First-principles data

* ordered W$_{0.2}$Mo$_{0.8}$ (I4/m), (100) plane strained biaxially by +1.5%: LDA density of states within about 0.2 eV of the Fermi level 0.583 states/eV per atom, energy relative to the unstrained cell 9.901 meV/atom, mean in-plane stress, positive in tension 7.244 GPa
* YScN2 (P4/mmm): PBEsol (remark: without LO-TO splitting) top optical phonon 525 cm-1
* ε-gallium(II) telluride: CHGNet 0.3.0+D3(BJ) (machine-learned potential) (remark: without LO-TO splitting) top optical phonon 189 cm-1; vs observed: GaTe (monoclinic layered, C2/m): highest zone-centre phonon = 283 cm⁻¹ (single crystal, 300 K, micro-Raman)
* NbMoAs$_2$ (Pmm2): PET-OMAD-S (machine-learned potential) volume 16.4 Å³/atom